DFT results

Nb3W7 (space group C2/m) by PBEsol -> volume 16.2 Å³/atom
Ni-Au-Cu-In compound NiAuCu3In (space group P-6m2, hexagonal) by HSE06 (remark: doubtful: it includes the strain energy of another functional's geometry) -> energy of formation -0.02 eV/atom
LaF3 (space group P63/mmc), -2% uniaxial strain along [0001] by PBEsol+D3 -> theoretical band gap 6.15 eV; vs experimental value: unstrained LaF3 (P-3c1): band gap = 10.0 eV (approximate value)
Ag2AlBO4 (space group I-4) by vdW-DF2 -> energy of formation -1.96 eV/atom
zinc silver bismuth antimonide Zn4Ag4Bi3Sb (space group I4mm, tetragonal) by PET-OMAD-S (machine-learned potential) -> lowest optical phonon at the zone centre (negative if imaginary) 33.00 cm⁻¹
Ga2PbSe2Te2 (space group Cccm, orthorhombic) by HISS -> theoretical smallest direct gap 2.267 eV, hole mass (harmonic mean over directions) 0.465 m_e
GaBr2I (space group C2/m) by r2SCAN+D3(BJ) -> shortest distance from Ga to its first shell of neighbours 2.274 Å, longest distance from Ga to its first shell of neighbours 2.476 Å
Y4In2O (space group P21/m), +2% biaxial strain in the (001) plane, other dimensions held by vdW-DF2 -> theoretical band gap 0.00 eV
YSO (space group Cm), Cm order with 82% unlike pairs by PBEsol -> volume 17.9 Å³/atom
cubic ferroferric oxide by r²SCAN -> density of states within about 0.4 eV of the Fermi level 0.522 states/eV per atom, spin polarisation near the Fermi level -65.99 %, largest spin moment on one atom 3.822 μB; vs experimental value: ordered moment = 4 μB (powder, for Fe, 298 K, A (tetrahedral) site, room temperature uncertain)
titanium platinum nickel silicide Ti3Pt2NiSi3 (space group P3m1, trigonal), +2% uniaxial strain along [11-20] by r²SCAN -> volume 16.2 Å³/atom
Mn2AlSi (space group I4/mmm), spins alternating (100) planes by PBEsol -> density 5.699 g/cm³, mean distance to the nearest neighbour 2.537 Å
Ni2LaGeSb (space group P4/nmm, tetragonal) by PBEsol+DMFT -> theoretical band gap 0.00 eV
SiGe4C3 (space group I-42m, tetragonal), +1.5% biaxial strain in the (100) plane by HSE06 -> volume 14.2 Å³/atom
sodium lanthanum hafnium oxide NaLaHf2O6 (space group P4/mmm, tetragonal) by PBEsol -> theoretical smallest direct gap 3.697 eV
Mo-Rh-Co compound Mo2Rh3Co3 (space group Amm2, orthorhombic) by PBEsol+DMFT -> largest lasting moment of a d shell in the paramagnet 0.341 μB, largest instantaneous moment of a d shell 1.785 μB, mass enhancement of the quasiparticles 1.486
titanium tin sulfide TiSn3S8 (space group R-3m, rhombohedral), -1% biaxial strain in the (11-20) plane by r²SCAN -> energy relative to the unstrained cell 1.604 meV/atom, mean in-plane stress, positive in tension -1.032 GPa
TiFe2Ga (space group Fm-3m), +1.5% biaxial strain in the (001) plane, other dimensions held by PBEsol -> mean Fermi velocity 1.925 10⁵ m/s, spin polarisation near the Fermi level -82.38 %, largest spin moment on one atom 0.612 μB, energy relative to the unstrained cell 7.107 meV/atom, mean in-plane stress, positive in tension 6.691 GPa
Pt-Zn-Ag compound PtZn7Ag (space group Fmm2, orthorhombic) by WC -> volume 14.0 Å³/atom
Pt-Au compound PtAu4 (space group Immm, orthorhombic) by r²SCAN -> density of states within about 0.2 eV of the Fermi level 0.343 states/eV per atom
silver thioarsenate (space group Pmn21, orthorhombic), at 1 GPa by PET-OMat-S+D3(BJ) (machine-learned potential) -> volume 21.2 Å³/atom; vs experimental value: Ag3AsS4 (Pmn21) at ambient pressure: volume = 22.33 Å³/atom (diffraction)
Cd4Mg2Se2S3Te (space group Cm, monoclinic) by PBE0-1/3 -> theoretical band gap 3.03 eV
CrGa (space group Fd-3m) by r2SCAN+SOC -> net moment 0.00 μB/atom
CaRh2Sn7 (space group I4/mmm) by MACE-MPA-0 (machine-learned potential) (remark: without LO-TO splitting) -> top optical phonon 163 cm-1
cesium tantalum niobium nitride Cs4TaNb3N8 (space group P-4, tetragonal) by r²SCAN -> volume 21.3 Å³/atom
CdAl4P4Te (space group R3m) by PBEsol (remark: doubtful: the gap is so narrow that the bands may be crossed or inverted) -> theoretical smallest direct gap 0.838 eV
Au-Sn-Bi compound AuSnBi (space group R-3m, rhombohedral) by rVV10 -> bulk modulus 40 GPa
lead(II) sulfite (space group P21/m, monoclinic), +2.4% shear strain between [010] and [100] by PBEsol -> hole mass (harmonic mean over directions) 2.644 m_e, energy relative to the unstrained cell 0.644 meV/atom, shear stress 0.588 GPa
lutetium copper aluminum germanide LuCuAl4Ge2 (space group R-3m, rhombohedral) by PET-OMat-S (machine-learned potential) -> shear modulus (Hill average) 43.59 GPa, Young's modulus (Hill average) 111.0 GPa, elastic constant C11 147.9 GPa, elastic constant C12 55.47 GPa, elastic constant C13 50.94 GPa, elastic constant C33 127.8 GPa
silver manganese sulfide AgMnS2 (space group R3m, rhombohedral), on the lattice of AgMnSe2 by SCAN -> theoretical band gap 0.00 eV
MoVSiGe3 (space group Cm, monoclinic) by r²SCAN -> density of states within about 0.4 eV of the Fermi level 0.335 states/eV per atom
Ba3Cr2O8 (space group R-3m), +2.25% biaxial strain in the (10-10) plane, other dimensions held by HSE06 -> largest spin moment on one atom 0.773 μB